Computed values

r²SCAN run on InGa₃P₂Sb₂ [C2] finished: lattice parameter a = 13.05 Å, length of lattice vector b = 5.903 Å, c-axis length = 5.913 Å, density = 5.122 g/cm³, mean NN distance = 2.469 Å, β (conventional cell) = 116.3 deg
HSE06 run on MnGaSn(001) surface [I4/mmm], 12.2 Å slab (remark: doubtful: it includes the strain energy of another functional's geometry) finished: surface energy per unit area = 0.44 J/m²
optB86b-vdW run on D019 WIr₃, Au replacing Ir (Au_Ir), 1 of 18 replaced (remark: doubtful: it includes the strain energy of another functional's geometry) finished: substitution energy = 1.78 eV
M06-SX run on La₂MoO₆ [I4₁/acd] finished: computed largest gap near E_F = 4.265 eV, computed energy separation between the highest filled and lowest empty states = 4.265 eV [lab value: optical gap = 3.65 eV (at an unstated temperature, by reflection spectroscopy, on a powder)]
PBEsol run on Pb₂CdSTe₂(101̄0) surface [P3̄m1], 11.3 Å slab finished: VBM depth below vacuum = 4.48 eV
r2SCAN+rVV10 run on GeSSe [P2₁/c], freestanding sheet, 1 monolayer finished: VBM depth below vacuum = 6.29 eV
r²SCAN run on Ta2WGe3Si3 [C2], (001) surface, 6.6 Å film finished: workfunction = 4.16 eV
MACE-MPA-0 (machine-learned potential) run on Pt₅Pd₃ [P4/mmm], neutral vacancy on the Pt sublattice (V_Pt) (site 2 of 3), platinum-rich, 32 atoms/cell finished: energy of formation = 0.94 eV
HSE06 run on RuCoZn₆ [Pmm2] finished: computed energy gap = 0.00 eV
HSE06 run on CaMgZn₂Al₂ [P3̄m1], Ag replacing Zn (Ag_Zn), 1 of 12 replaced finished: substitution energy = -0.08 eV
PBEsol run on ScMoC₂, (112̄0)-oriented slab, ca. 8 Å thick, in the ordered crystal's own setting finished: workfunction = 3.70 eV
M05 run on post-perovskite MgGeO₃ [Cmcm] finished: computed largest gap near E_F = 5.848 eV, computed energy separation between the highest filled and lowest empty states = 5.848 eV [lab value: MgGeO3 (Pbca): optical gap = 5.68 eV (polycrystal, 295 K, diffuse reflectance)]
HLE17 run on KNCO(112̄0) surface [R3m], 10.4 Å slab finished: computed direct gap E_g,dir = 5.626 eV
HSE06 run on scheelite-type LiScF₄(001) surface, 12.5 Å slab finished: computed direct gap E_g,dir = 8.503 eV
r²SCAN run on MnCoGa [I4mm] finished: average volume per atom = 12.8 Å3/atom
HSEsol run on BaMgBiH(100) surface [P4/nmm], 9.4 Å slab finished: electron affinity = 2.09 eV